With GGA-PBE, we obtain for Ga3PAs2 (P3m1) (at 6 GPa) an effective mass of electrons of 0.18 m0.
Calculations on tetragonal BaSrNb2O6 (P4/mmm, tetragonal) with MACE-MPA-0 (machine-learned potential) (remark: without LO-TO splitting) yield a highest phonon wavenumber at q = 0 (without LO–TO splitting) of 557 1/cm.
Calculations on zinc-blende aluminium nitride (ε_biax = +0.8% in the (001) plane) with GGA-PBEsol yield a strain energy per atom of 1.067 meV/atom and a ⟨σ∥⟩ (tension positive) of 2.090 GPa.
With PBE+D3(BJ), we obtain for monoclinic SnHfS2Te2 (Pm, monoclinic) an atomic volume of 27.0 Å3/atom.
Calculations on tetragonal BaCaSn2O6 (P4/mmm, tetragonal) with GGA-PBE yield an atomic volume of 14.0 Å3/atom.
Calculations on Zr3VO8 (Pm-3m) with SevenNet-l3i5 (machine-learned potential) yield an atomic volume of 10.9 Å3/atom.
Calculations on monoclinic HfSnSe2Te2 (Pm, monoclinic) (ε_biax = +2.4% in the (100) plane) with rev-vdW-DF2 (remark: doubtful) yield a strain energy per atom of 7.505 meV/atom.
Calculations on a two-dimensional crystal of SnPt2Te6 with HSE06 hybrid DFT yield an electron affinity (EA) of 4.26 eV.
With r2SCAN+D3(BJ), we obtain for magnesium metagermanate ilmenite an atomic volume of 9.6 Å3/atom. In the lab, it shows a volume of 9.67 Å³/atom (diffraction).
Calculations on orthorhombic ordered Sb2S1.5Se1.5 (Pmc21, orthorhombic) (+1.2% uniaxial deformation along [001]) with r2SCAN+D3(BJ) yield a theoretical minimum direct energy gap of 1.140 eV. Measurements on Sb2S1.5Se1.5 (alloy, Pnma) find a band gap of 1.33 eV (nanostructure, optical absorption).
With GGA-PBEsol, we obtain for In5Al2PAs6 (Imm2) (-1% biaxial strain in the (001) plane) an a-axis length of 4.161 Å, a b-axis lattice constant of 4.161 Å, a cell parameter along the c axis of 41.98 Å, a mass density of 5.064 g/cm³, a mean distance to the closest neighbouring atom of 2.550 Å and a shortest P–X distance (X in the first shell) of 2.548 Å.
Calculations on rhombohedral lanthanum iron oxide (R3m, rhombohedral) with PET-OMat-S (machine-learned potential) yield an atomic volume of 12.6 Å3/atom. In the lab, LaFeO3 (Pnma) shows a volume of 12.11 Å³/atom (diffraction).